DFT results

compound	space group	system	method	remark	result	experimental value
Li2HfZn3	P4/mmm, No. 123	-	PET-OMAD-S (machine-learned potential)	-	stiffness matrix element C44 56.23 GPa; Poisson's ratio νH in the Hill approximation 0.271	-
CdZn3Hg2S5Se	Cm	+1.2% biaxial strain in the (001) plane	DFT (r2SCAN)	-	frequency of the lowest Γ-point optical mode (negative values denote imaginary frequencies) 14.28 cm⁻¹	-
YRuZn	P-6m2, No. 187	-	BEEF-vdW	-	volume per atom 19.6 Å^3/atom	-
Ag2HgSnS2Se2	Fmm2	-	DFT (r2SCAN)	-	E_form -0.30 eV atom⁻¹	-
Ba3Sr4O7	Immm, No. 71	-3.6% uniaxial strain along [001]	r2SCAN+SOC	-	theoretical minimum direct band gap 2.763 eV	-
BaSrCa2Sb2O	I4mm	-3.6% biaxial strain in the (001) plane, other dimensions held	DFT (r2SCAN)	-	frequency of the lowest Γ-point optical mode (negative values denote imaginary frequencies) 66.83 cm⁻¹	-
CN	Pnnm, No. 58	+2.4% biaxial strain in the (010) plane	DFT (r2SCAN)	doubtful: the k-points may have missed a band edge, or a crossing of bands	theoretical band gap Eg 4.01 eV	-
SrInGe	C2/m	-	optB86b-vdW	doubtful: it includes the strain energy of another functional's geometry	E_form -0.52 eV atom⁻¹	-
carborundum	Pnnm, No. 58	at 9 GPa	r2SCAN50	-	theoretical band gap Eg 3.53 eV	SiC (4H, P63mc) at ambient pressure: band gap 3.23 eV (300 K)
LiYS2	R-3m, No. 166	-	WC	-	theoretical minimum direct band gap 2.808 eV	-
YTiB4	Pmmm, No. 47	1 + 1 superlattice	DFT (r2SCAN)	-	density 4.811 g cm⁻³; mean NN distance 2.017 Å; lattice parameter along the a axis 3.152 Å; b-axis lattice constant 3.538 Å; c lattice constant 5.571 Å; mean Y–neighbor distance (12 nearest neighbors) 2.604 Å	-
LaTi2InC	P4/mmm, No. 123	on the lattice of LaTi2AlC	PET-OMat-S (machine-learned potential)	without LO-TO splitting	highest-frequency Γ mode without LO–TO splitting 524 cm⁻¹	-
BaSr5Ga6	Cm	-	DFT-PBEsol	-	shear modulus (VRH average) 15.17 GPa; Young's modulus E in the Hill approximation 37.96 GPa; max. Γ phonon freq. (computed cell) 230.4 cm⁻¹; enthalpy of mixing ΔH_mix from the R-3m end members BaGa and SrGa 1.721 meV atom⁻¹; Poisson's ratio νH in the Hill approximation 0.252; longitudinal wave velocity of the polycrystalline aggregate 3.343 km s⁻¹	-
ScRhAu2	P4/mmm, No. 123	-3% uniaxial strain along [110]	MS2	-	density of states within about 0.2 eV of the Fermi energy 0.118 states/eV per atom; uniaxial stress (tension positive) -7.286 GPa	-
IrAg7	Fm-3m	-	DFT (r2SCAN)	without LO-TO splitting	highest-frequency Γ mode without LO–TO splitting 184 cm⁻¹	-
copper indium ditelluride	I-42d, No. 122	-1% uniaxial strain along [100]	r2SCAN+SOC	-	E_strain 0.346 meV atom⁻¹; uniaxial stress (tension positive) -0.361 GPa	-
Na4BaSb2	R-3m	-	DD-RSH-CAM	-	theoretical band gap Eg 1.28 eV	-
HfTiInAl	P4mm, No. 99	-	PBEsol+DMFT	-	theoretical band gap Eg 0.00 eV	-
Pb2Ge3	C2/m, No. 12	-	PET-OMAD-S (machine-learned potential)	-	E_form 0.21 eV atom⁻¹	-
L12 TiRh3	-	-3% uniaxial strain along [111]	BLYP	-	volume per atom 14.7 Å^3/atom	unstrained TiRh3 (Pm-3m): volume 13.96 Å³/atom (diffraction)
Ni2CuAuSn8	I4/mmm	-	DFT (r2SCAN)	-	volume per atom 21.9 Å^3/atom	-
Heusler Co2MnSb	Fm-3m, No. 225	-	r2SCAN+SOC	-	density of states within about 0.2 eV of the Fermi energy 0.193 states/eV per atom; largest local magnetic moment (spin contribution) 3.638 μ_B; highest atom-resolved orbital moment mL in absolute value 0.038 μ_B	-
α-quartz SiO2	P3221	+1.5% uniaxial strain along [0001]	DFT (LDA)	-	E_strain 0.564 meV atom⁻¹; uniaxial stress (tension positive) 1.478 GPa	-
CdHgSeTe	P3m1, No. 156	-	PET-OMat-S (machine-learned potential)	-	stiffness matrix element C44 12.10 GPa; Poisson's ratio νH in the Hill approximation 0.337; longitudinal wave velocity of the polycrystalline aggregate 2.935 km s⁻¹; transverse sound velocity vt of the polycrystalline aggregate 1.456 km s⁻¹; Debye temperature ΘD from the average sound velocity 150.9 K	-
PdGeS4	P2/m, No. 10	at 8 GPa	optPBE-vdW	-	frequency of the lowest Γ-point optical mode (negative values denote imaginary frequencies) 122.1 cm⁻¹	-
Nb3WS8	R-3m, No. 166	-	BEEF-vdW	-	volume per atom 20.7 Å^3/atom	-
defect chalcopyrite CdAl2Te4	I-4	-	DD-r2SCANH	-	theoretical band gap Eg 2.87 eV	-
SnS2	R-3m	+4.5% uniaxial strain along [1-100], other dimensions held	rVV10	without LO-TO splitting	highest-frequency Γ mode without LO–TO splitting 315 cm⁻¹	unstrained SnS2 (P-3m1): highest zone-centre phonon 339 cm⁻¹ (single crystal, room-temperature far-infrared reflectivity)
Ag2ZnHfTe4	I-42m, No. 121	-	SCAN0	-	theoretical band gap Eg 2.13 eV	-
MgTiPdIn	P4mm, No. 99	-	hybrid DFT (HSE06)	without LO-TO splitting	highest-frequency Γ mode without LO–TO splitting 266 cm⁻¹	-
Al2Y	I4/mmm, No. 139	-	SCAN+rVV10	-	volume per atom 21.0 Å^3/atom	-
RbTaSBr4	C2, No. 5	-	PET-OMat-S+D3(BJ) (machine-learned potential)	-	volume per atom 30.6 Å^3/atom	-